When Li15Cu8Sn6 [Fm-3m, no. 225] is calculated with r²SCAN, from the optical spectrum, the plasma energy of the free electrons is 3.92 eV.
When NaTlSb2S4 [C2] is calculated with r²SCAN+rVV10, the density-of-states mass of the electrons is 1.35 mₑ, the electron mass in the lightest direction is 0.44 mₑ, the electron mass in the heaviest direction is 2.60 mₑ, the electrons' distance to the next band at their edge is 0.37 eV, the density-of-states mass of the holes is 0.41 mₑ and the hole mass in the lightest direction is 0.24 mₑ.
When IrPtBeB2 [P4/nmm, no. 129] is calculated with r2SCAN, the formation energy is -0.30 eV/atom.
When P4O7S [Pmc2_1, no. 26] is calculated with r²SCAN+rVV10, the density is 2.66 g/cm³, the energy above competing phases is 78 meV/atom and the cohesive energy is 4.82 eV/atom.
We ran r2SCAN on CsTaB2O6 [P-62m, no. 189] and found that its formation energy is -2.76 eV/atom.
When NO3Cl [P21/m] is calculated with vdW-DF3-opt2, the net magnetic moment is 0.00 μB/atom.
We ran PBE on NaAu3Bi2 [P3m1] and found that its volume is 26.2 Å³/atom.
When RbDy2CuSe4 [Cmcm, no. 63] is calculated with r2SCAN, the volume is 26.2 Å³/atom. When RbDy2CuSe4 (Cmcm) is measured, the volume is 25.94 Å³/atom (diffraction).
When ordered Ba0.5Sr0.5TiO3 [R3m, no. 160] is calculated with DD-r²SCANH with spin-orbit coupling, the excess of the least direct gap over the band gap by DD-r2SCANH is 0.00 eV.
When Li5Bi6 [Immm, no. 71] is calculated with isotropic Eliashberg theory in PBEsol, the superconducting temperature by isotropic Eliashberg theory is 2.2 K.
We ran the Bethe-Salpeter equation (on r²SCAN's bands) on tungsten oxytetrachloride (WOCl4) [I4, no. 79] and found that its height of the lowest singlet exciton above the lowest triplet is 838.0 meV and its binding energy of the lowest singlet exciton by the Bethe-Salpeter equation is 1.163 eV.
We ran r2SCAN on Th2RuZn [Amm2, no. 38] and found that its energy above competing phases is 52 meV/atom and its states at Fermi level is 0.74 per eV per atom.
When titanium dioxide(B) [C2/m, no. 12] is calculated with r2SCAN, the volume is 11.9 Å³/atom. Measurements on TiO2 (P42/mnm) find a volume of 10.41 Å³/atom (diffraction).
When LaRu2Ga2B [P4/mmm, no. 123] is calculated with r2SCAN, the net magnetic moment is 0.00 μB/atom.
When ordered Cs0.25Rb0.25K0.5O [P-3m1, no. 164] (temperature: 300) is calculated with self-consistent phonons (a learned potential corrected by PBEsol, on DFT's structure as the potential relaxed it when warm), the lowest static frequency in the superlattice at 300 K by SCPH in a potential corrected to PBEsol is 26 cm⁻¹, the static frequency of the softest mode that doubles the cell at 300 K by SCPH in a potential corrected to PBEsol is 26 cm⁻¹, the static frequency of the lowest optical mode at Γ at 300 K by SCPH in a potential corrected to PBEsol is 41 cm⁻¹, the static frequency of the lowest optical mode at Γ, if it's polar, at 300 K by SCPH in a potential corrected to PBEsol is 41 cm⁻¹, the anharmonicity σ at 300 K by SCPH as relaxed by a learned potential corrected to PBEsol is 0.35 and the volume at 300 K by SCPH in a potential corrected to PBEsol is 20.82 Å³ per atom.
We ran HSE06 on ordered Ba0.5Sr0.5B2C2 [P4/m, no. 83] and found that its calculated band gap is 0.16 eV.
When WNi4P16 [C2/c, no. 15] is calculated with r2SCAN, the volume is 14.5 Å³/atom.
When MoO2S [Amm2, no. 38] is calculated with r²SCAN+D4, averaged at 300 K, the mean hole mass is 1.42 mₑ.
We ran r2SCAN on TaSe4 [Cccm] and found that its volume is 26.6 Å³/atom.
When KFeSeS [C2, no. 5] is calculated with HSE06, the calculated least direct gap is 2.40 eV.
When LiMgCuBe3 [R-3m, no. 166] is calculated with r2SCAN, the density is 2.91 g/cm³, the energy above competing phases is 103 meV/atom, the cohesive energy is 3.09 eV/atom and the states at Fermi level is 0.25 per eV per atom.
When K3Cu3P2 [R-3m, no. 166] is calculated with PBEsol, the share of the other modes' expansion at 300 K that stiffening modes cancel, by PBEsol is 0.0 % and the adiabatic warming under pressure at 300 K by PBEsol is 15.3 K/GPa.
When BaPtBi3 [I4mm] is calculated with PBEsol, the density is 10.33 g/cm³ and the states at Fermi level is 0.40 per eV per atom.
When NdOsRhB2 [Fdd2, no. 43] is calculated with PET-OMat, Reuss's bound at 300 K (on a structure that the potential relaxed and DFT didn't), the Reuss bulk modulus at 300 K by a learned potential is 191 GPa.